First-principles data

Calculations on CaThNi4 (space group F-43m) with r2SCAN meta-GGA yield a formation energy from the elements of -0.3 eV per atom.

Calculations on U2OsB6 (space group Pbam) with r2SCAN meta-GGA yield a ρ of 12.62 g/cm3, an energy above the lowest-energy combination of other phases of -2 meV per atom, a cohesive energy (E_coh) of 6.80 eV per atom and a total DOS at the Fermi energy of 0.55 per eV per atom.

Calculations on cesium manganese triiodide (space group P63/mmc) with r2SCAN+U+rVV10 yield a noncollinear (NCL) energy gain ΔE vs. the lowest collinear (CL) state of 0.0 meV per magnetic atom, a noncollinear stabilization energy with the crystal structure held fixed of 0.0 meV per magnetic atom, a noncoplanar stabilization energy relative to the most stable coplanar or collinear spin configuration of 0.0 meV per magnetic atom, an energy gain of the lowest magnetic state found (collinear or noncollinear) over the trial's own order of 0.0 meV per magnetic atom, a m_net per magnetic atom (spins free to rotate) of 0.00 μ_B and a magnetization allowing for noncollinear spins of 0.00 T.

Calculations on ilmenite-type MnVO3 (space group P-1) with r2SCAN+U yield a net magnetization of 0.0 Bohr magnetons per atom.

Calculations on CrB-type YGe (space group Cmcm) with r2SCAN meta-GGA yield a modulus of rigidity of 60 GPa and an elastic modulus of 145 GPa.

With HSE06 hybrid DFT, we obtain for cubic perovskite RbHgF3 a calculated E_g (direct) of 5.16 eV.

With r2SCAN meta-GGA, we obtain for Gd2Re2Be15 (space group R-3m) a volume of 11 Å³ per atom.

Calculations on Pb2CuF6 (space group P21) with r2SCAN meta-GGA yield a largest local moment of 0.74 μ_B, a net magnetization of 0.00 T and an energetic preference for ferromagnetism over the lowest-lying alternative ordering of -10 meV per magnetic atom.

Calculations on FeSn3 (space group Cmce) with DFT (PBE) yield a volume of 22 Å³ per atom.

With r2SCAN meta-GGA, we obtain for Na2Ni2O4I (space group P-1) a ρ of 4.42 g/cm3, an energy above the lowest-energy combination of other phases of 45 meV per atom, a cohesive energy (E_coh) of 3.94 eV per atom and a total DOS at the Fermi energy of 0.12 per eV per atom.

With r2SCAN meta-GGA, we obtain for Zr3RhIr2Sn3 (space group P-62m) a net magnetization of 0.0 Bohr magnetons per atom.

Calculations on CsBaCl3 (space group Pnma) with HSE06 hybrid DFT yield a calculated E_g (direct) of 6.72 eV.

With r2SCAN meta-GGA, we obtain for Ca2DyPt7P3 (space group I-4m2) (remark: 4f moments left out) a net magnetization of 0.0 Bohr magnetons per atom.

Calculations on EuPdGa (space group Pnma) with DFT (PBE) yield a formation energy from the elements of -0.8 eV per atom.

With r2SCAN+U, we obtain for rutile manganese(IV) oxide a calculated band gap E_g of 1.0 eV. Measurements on it find a band gap of 0.26 eV (powder).

Calculations on CeCo2Ge2 (space group I4/mmm) with r2SCAN meta-GGA yield a largest local moment of 1.05 μ_B, a net magnetization of 0.14 T and an absolute DOS spin polarization at E_F of 17 %.

Calculations on Ag5BiSe4 (space group Cmc21) with r2SCAN+D4 yield a formation energy from the elements of -0.2 eV per atom.

With r2SCAN meta-GGA, we obtain for Mn3Se4 (space group I-42m) a net magnetization of 1.9 Bohr magnetons per atom.

Calculations on KZnP (space group P63/mmc) with GW (G₀W₀@HSE06) yield a calculated band gap E_g of 2.0 eV.

With DFT (PBE), we obtain for ordered MgTe0.5S0.5 (space group P41212) a formation energy from the elements of -1.1 eV per atom.

With r2SCAN meta-GGA, we obtain for NaAuCO3 (space group P63/mcm) a formation energy from the elements of -1.3 eV per atom.

Calculations on TiNiSi (space group P-62m) with r2SCAN meta-GGA yield a ρ of 5.76 g/cm3, an energy above the lowest-energy combination of other phases of 42 meV per atom, a cohesive energy (E_coh) of 5.49 eV per atom and a total DOS at the Fermi energy of 0.49 per eV per atom.

With G0W0 with the Bethe-Salpeter equation (from r2SCAN), we obtain for jadeite-type NaAlGe2O6 (space group C2/c) (remark: estimated for the indirect exciton, with the direct one at 6.31 eV) a calculated E_g^opt (G0W0+BSE) of 6.05 eV.

Calculations on K2NaFe3Se4 (space group C2) with r2SCAN meta-GGA yield a volume of 24 Å³ per atom.